Calculated properties

Crystal & Symmetry & System & Method & Result & expt. \\
\hline
Co4Sn3Sb6S3 & R-3, No. 148 & temperature: 300 & r2SCAN & lattice thermal conductivity along the c axis at 300 K (BTE, r2SCAN) 1.96 W m-1 K-1 & - \\
LiGaGe2N4 & I-42m, No. 121 & temperature: 300 & r2SCAN+rVV10 & lattice thermal conductivity along the c axis at 300 K (BTE, r2SCAN) 78.70 W m-1 K-1; isotope effect P = κ_pure/κ_nat − 1 on the lattice thermal conductivity at 300 K in vdW-corrected r2SCAN 14.0 % & - \\
ZnAl2SiN4 & Pmn2_1, No. 31 & temperature: 300, grain: 20 & r2SCAN & lattice thermal conductivity along the c axis at 300 K (BTE, r2SCAN) 74.45 W m-1 K-1 & - \\
chalcopyrite ZnGeP2 & - & temperature: 300 & r2SCAN & lattice thermal conductivity along the c axis at 300 K (BTE, r2SCAN) 41.47 W m-1 K-1; increase in κ_L from natural abundance to isotopically pure at 300 K in r2SCAN 8.7 % & thermal conductivity 36 W/(m K) (along c, 300 K) \\
Pa2O5 & R-3m & temperature: 300 & r2SCAN & lattice thermal conductivity along the c axis at 300 K (BTE, r2SCAN) 6.92 W m-1 K-1 & - \\
Pd3SnO8 & Pm & temperature: 300 & r2SCAN & lattice thermal conductivity along the c axis at 300 K (BTE, r2SCAN) 33.75 W m-1 K-1 & - \\
MgZn3O4 & P-43m, No. 215 & temperature: 300 & r2SCAN & lattice thermal conductivity along the c axis at 300 K (BTE, r2SCAN) 34.42 W m-1 K-1 & - \\
Cd4TeSe3 & P-43m, No. 215 & temperature: 300 & r2SCAN+rVV10 & lattice thermal conductivity along the c axis at 300 K (BTE, r2SCAN) 3.85 W m-1 K-1 & - \\
CuGaGe2N4 & I-4, No. 82 & temperature: 300 & r2SCAN+rVV10 & lattice thermal conductivity along the c axis at 300 K (BTE, r2SCAN) 26.99 W m-1 K-1; isotope effect P = κ_pure/κ_nat − 1 on the lattice thermal conductivity at 300 K in vdW-corrected r2SCAN 3.0 % & - \\
Be6PdPtTe8 & Pmm2, No. 25 & temperature: 300 & r2SCAN+rVV10 & lattice thermal conductivity along the c axis at 300 K (BTE, r2SCAN) 6.06 W m-1 K-1 & - \\
Zn2PtO4 & Imma & temperature: 300 & r2SCAN & lattice thermal conductivity along the c axis at 300 K (BTE, r2SCAN) 17.71 W m-1 K-1 & - \\
marcasite-type RuP2 & - & - & r2SCAN & lattice thermal conductivity along the c axis at 300 K (BTE, r2SCAN) 41.26 W m-1 K-1 & - \\
Rb2InAlSn4 & P21 & temperature: 300 & r2SCAN & lattice thermal conductivity along the c axis at 300 K (BTE, r2SCAN) 0.96 W m-1 K-1 & - \\
CsNa3Ga4Sb16 & Pm & temperature: 300 & r2SCAN+rVV10 & lattice thermal conductivity along the c axis at 300 K (BTE, r2SCAN) 0.29 W m-1 K-1 & - \\
chalcopyrite BeSiN2 & I-42d & temperature: 300, grain: 20 & r2SCAN & lattice thermal conductivity along the c axis at 300 K (BTE, r2SCAN) 205.05 W m-1 K-1 & - \\
α-BiB3O6 & C2, No. 5 & temperature: 300 & r2SCAN & lattice thermal conductivity along the c axis at 300 K (BTE, r2SCAN) 3.30 W m-1 K-1 & - \\